Benchmark for BaPdSn3 (I4mm)

Lattice constant a
- experiment: 4.879 Å (X-ray powder diffraction)
- calculated, r²SCAN: 4.925 Å

Lattice constant c
- experiment: 11.174 Å (X-ray powder diffraction)
- calculated, r²SCAN: 11.25 Å